Simulation summary

Crystal & Symmetry & System & Theory & Remark & Result & measured \\
\hline
L12 Ni3Ge & - & As_Ge, doped with 12.5% arsenic & HSE03 & doubtful: the average over energy may be far from the value at the Fermi level itself, and can even change the other way & DOS within ~0.4 eV of EF 0.419 states/eV per atom & - \\
Ca2Rh3P & R-3m, #166 & Ni_Rh, substitution level 1/12 & HSE06 hybrid DFT & - & DOS within ~0.4 eV of EF 0.350 states/eV per atom & - \\
KScSe2 (11-20) surface & R3m, #160 & d_slab = 13.8 Å & HSE12s & - & ionization potential (IP) 4.87 eV & - \\
wolframite indium niobate & - & Lu_Nb, doped with 12.5% lutetium & r2SCAN+rVV10 & - & cell spin magnetic moment 2 μ_B; highest spin moment of any atom 0.728 μ_B & - \\
Sr2TiPtO6 & I4/m & (100) surface, 8.2 Å film & HISS & - & ionization potential (IP) 7.04 eV & - \\
Cr2TeO6 & - & (001) slab, with a thickness of about 9 Å & DFT-LDA & - & ionization potential (IP) 6.57 eV & - \\
NiAu (001) surface & P4/nmm, #129 & d_slab = 6.9 Å & HSE06 hybrid DFT & - & work function 4.91 eV & - \\
CdHgZn2Sn4Sb8 & C2 & - & HSE06 hybrid DFT & doubtful: it includes the strain energy of another functional's geometry & E_form -0.05 eV per atom & - \\
Ga2TeS & P63mc, #186 & nanosheet, 2-layer stack & HSE06+D3(BJ) & - & theoretical energy band gap 1.26 eV & - \\
La3Cu (100) surface & Pnma, #62 & d_slab = 7.0 Å & MACE-MPA-0 (machine-learned potential) & - & surface energy γ 0.70 J/m² & - \\
Pt2Pd3Zn2 (100) surface & C2/m, #12 & d_slab = 8.7 Å & mBEEF & doubtful: it includes the strain energy of another functional's geometry & surface energy γ 1.61 J/m² & - \\
Mn3Fe5 & R-3m, #166 & - & r2SCAN meta-GGA & not the ground state; doubtful & DOS within ~0.2 eV of EF 1.529 states/eV per atom & - \\
GeSi8C & Cm, #8 & As_Ge, substitution level 1/4 & r2SCAN meta-GGA & - & unit-cell edge length a 19.33 angstrom; b-axis lattice constant 3.721 angstrom; lattice constant c 5.198 angstrom; average nearest-neighbor distance at the 4-coordinate dopant site 2.410 angstrom; relative variation of the volume per atom -0.119 % & - \\
TiNbWAl9 & Cm, #8 & Mo_Nb, substitution level 1/5 & r2SCAN+SOC & doubtful: it includes the strain energy of another functional's geometry & substitution energy E_sub 0.55 eV & - \\
BaCa4Te5 & C2/m, #12 & - & AK13 & - & theoretical energy band gap 2.92 eV & - \\
inverse perovskite Ba3SiO & - & - & r2SCAN+rVV10 & - & atomic volume 30.4 Å³/atom & - \\
Y2PTe & R3m, #160 & S_P, doped with 14.3% sulfur & GGA-PBEsol & - & DOS within ~0.4 eV of EF 0.422 states/eV per atom & - \\
NbSnS2Se2 & P-3m1, #164 & vanadium substituting for Sn, substitution level 1/4 & HSEsol & - & highest spin moment of any atom 1.792 μ_B & - \\
AgAl (0001) surface & P63/m, #176 & d_slab = 9.4 Å & DFT-LDA & - & DOS within ~0.2 eV of EF 0.296 states/eV per atom & - \\
NaLaFeWO6 & P21, #4 & - & optB88-vdW & - & DOS within ~0.4 eV of EF 0.277 states/eV per atom; electron spin polarization in an energy window around EF -99.94 %; highest spin moment of any atom 3.620 μ_B & - \\
Mn2FeGa (110) surface & Fm-3m, #225 & d_slab = 4.1 Å & PBEsol+DMFT & - & theoretical energy band gap 0.00 eV & - \\
YRhIn (10-10) surface & P-62m, #189 & d_slab = 19.2 Å & GGA-PBEsol & - & work function 3.34 eV & - \\
In6AsSb5 & P-1, #2 & - & r2SCAN meta-GGA & - & unit-cell edge length a 4.233 angstrom; b-axis lattice constant 7.413 angstrom; lattice constant c 11.25 angstrom & - \\
ScFeAl2 & P4/mmm & (110) surface, 8.3 Å film & r2SCAN meta-GGA & - & surface energy γ 1.50 J/m² & - \\
CaRuP (100) surface & P4/nmm, #129 & d_slab = 12.1 Å & DFT-LDA & doubtful: it includes the strain energy of another functional's geometry & surface energy γ 1.47 J/m² & - \\
3R-tungsten disulphide & R3m, #160 & nanosheet, 1 monolayer & evGW0@r2SCAN & - & theoretical energy band gap 3.03 eV & WS2 (R3m): optical gap = 2.0 eV (nanostructure, 1 layer, 295 K, photoluminescence) \\
La6Zn17GaIn6 & C2, #5 & - & r2SCAN meta-GGA & - & unit-cell edge length a 13.91 angstrom; b-axis lattice constant 10.83 angstrom; lattice constant c 8.816 angstrom & - \\
La6PSb5 & C2/m, #12 & - & MACE-MPA-0 (machine-learned potential) & - & wavenumber of the lowest-lying optical phonon at the Brillouin zone centre (negative if imaginary) 68.71 1/cm & - \\
CuGaTe2 & - & (110) film, about 8 Å thick, with S for the outermost Te & DFT-LDA & - & CBM depth below vacuum 4.17 eV & - \\
half-Heusler ZrNiGe & F-43m, #216 & - & r2SCAN+rVV10 & - & direction-averaged hole mass mh (harmonic mean) 0.540 m_0 & - \\
Ni3In4 & C2/m, #12 & - & GGA-PBEsol & - & DOS within ~0.2 eV of EF 0.545 states/eV per atom & - \\
Ta4Au (010) surface & Fmmm, #69 & d_slab = 9.0 Å & GGA-PBEsol & - & theoretical energy band gap 0.00 eV & - \\